DFT results

Crystal	Symmetry	System	Method	Bulk modulus K [GPa]	observed
nantokite (copper(I) chloride)	-	input structure in space group R3m	RPBE	38	bulk modulus 38.1 GPa (powder, high-pressure neutron diffraction)
NiMn	P4/mmm	on the lattice of IrMn	SevenNet-0 (machine-learned potential)	100	-
InNbC2	P63mc	-	MACE-MPA-0+D3(BJ) (machine-learned potential)	115	-
monoclinic Sc₂Sb₂S₃Te₃	C2/m	-	PBE+D3(BJ)	34	-
orthorhombic vanadium tungsten silicide (VWSi₄)	Amm2	-	PET-OMat-S (machine-learned potential)	182	-
trigonal cadmium zinc sulfide (Cd₂ZnS₃)	P3m1	-	Stillinger-Weber (force field)	74	-
cubic intermetallic LiAg₇	Fm3̄m	-	LDA	120	-
Cd3ZnSe2Te2	P3m1	-	PBEsol	48	-
rhombohedral Sn₂SeO₃	R3̄m	-	r2SCAN	84	-
cubic rubidium niobium oxide (RbNb₂O₆)	Fd3̄m	-	PET-OMat-S (machine-learned potential)	88	-
InGa3Al2Sb6	P3m1	-	MACE-MPA-0 (machine-learned potential)	48	-
hcp Ru	P63/mmc	at 4 GPa	PBE	337	Ru (hcp, P63/mmc) at ambient pressure: bulk modulus 320.8 GPa
monoclinic strontium rhodium tantalum oxide (Sr₄RhTaO₈)	C2/m	-	SevenNet-0 (machine-learned potential)	115	-
hcp Mg	P63/mmc	-	EAM (force field)	36	bulk modulus 36.9 GPa (extrapolated to 0 K)
silver (Ag)	-	-	PBE	87	bulk modulus 103.6 GPa
rhombohedral Zn₂Ge₂N₃Cl₃	R3	-	PET-OMAD-S (machine-learned potential)	102	-
cubic intermetallic ScCuCdAl	F4̄3m	-	PET-OMat-S (machine-learned potential)	80	-
Sn2Si3CGe4	R3m	-	PET-MAD-S 1.6 (machine-learned potential)	71	-
tetragonal GeSi₇	P4̄m2	-	PBEsol	88	-
hexagonal GaBNSb	P6̄m2	-	PBE+D3(BJ)	63	-
simple cubic antimony	-	-	PBEsol	63	Sb (R-3m): bulk modulus 42 GPa (298 K)
rhombohedral cadmium beryllium telluride (Cd₄BeTe₅)	R3m	-	PET-MAD-S 1.6 (machine-learned potential)	40	-
monoclinic In₃AlAs₂Bi₂	Cm	-	PET-OMat-S (machine-learned potential)	40	-
trigonal Ga₄TeSe₂S	P3m1	-	PBE+D3(BJ)	31	-